First-principles data

Task: estimate the vdW-DF3-opt2 result for C14 Laves phase NbFe2 [P63/mmc].
Answer: a 4.728 Å and unit cell dimension c 7.792 Å
Experimentally, it has a = 4.82, c = 7.87 Å (Laves, phase within Nd-Fe-B magnet alloy).

Task: estimate the HSEsol result for zirconium trisulphide [P21/m].
Answer: a 5.100 Å, b-axis length 3.604 Å, unit cell dimension c 9.132 Å and β 97.37 deg
As measured, it has a = 5.124, b = 3.624, c = 8.98 Å (diffraction, on the paper's own axes).

Task: estimate the RPBE result for alpha-zirconium.
Answer: a 3.260 Å and unit cell dimension c 5.206 Å
Measurements on it find a = 3.23, c = 5.15 Å (α, hcp, phase stable below 840 C).

Q: What does vdW-DF2 give for Zr2Ag [I4/mmm]?
A: The a is 3.320 Å and the unit cell dimension c is 12.481 Å.
Experiment gives it a = 3.246, c = 12.004 Å (diffraction).

Q: What does revTPSS give for elemental barium [Im-3m]?
A: The a is 4.977 Å.
As measured, Ba (Im-3m) has a = 5.03 Å (bcc).

Task: estimate the HSE06+D3 result for CaTa4O11 [P6322].
Answer: a 6.174 Å and unit cell dimension c 12.210 Å
Measurements on it find a = 6.213, c = 12.265 Å (powder, Guinier X-ray diffraction).

Task: estimate the RPBE result for lithiophilite (lithium manganese(II) phosphate).
Answer: a 10.690 Å, b-axis length 6.237 Å and unit cell dimension c 4.848 Å
Measurements on it find a = 10.456 Å (olivine, powder XRD, on the paper's own axes).

Task: estimate the DFT-PBEsol result for CsCu2I3 [Cmcm].
Answer: a 10.060 Å, b-axis length 13.068 Å and unit cell dimension c 6.090 Å
As measured, it has a = 10.505, b = 13.147, c = 6.072 Å (diffraction, on the paper's own axes).

Q: What does revPBE give for bismuth tellurium iodide [P3m1] (remark: it relaxed far from the starting structure)?
A: The a is 4.479 Å and the unit cell dimension c is 9.747 Å.
Measurements on BiTeI (P3m1) find a = 4.339, c = 6.854 Å (hexagonal layered polar ambient-pressure phase, x-ray diffraction).

Q: What does optB86b-vdW give for PbBiO2Cl [Cmcm]?
A: The a is 5.655 Å, the b-axis length is 12.361 Å and the unit cell dimension c is 5.608 Å.
Experiment gives it a = 5.627, b = 12.425, c = 5.575 Å (diffraction, on the paper's own axes).

Task: estimate the DFT-r2SCAN result for orpiment (As2S3) [P21/c].
Answer: a 4.481 Å, b-axis length 10.083 Å, unit cell dimension c 12.201 Å and β 111.10 deg
As measured, it has a = 4.263, b = 9.606, c = 12.184 Å (monoclinic alpha (orpiment), 300 K, P21/c setting, synchrotron powder XRD, on the paper's own axes).

Task: estimate the HSEsol result for calcium tantalum gallium silicate [P321].
Answer: a 8.046 Å and unit cell dimension c 4.945 Å
In experiments on it, a = 8.112, c = 4.986 Å (diffraction).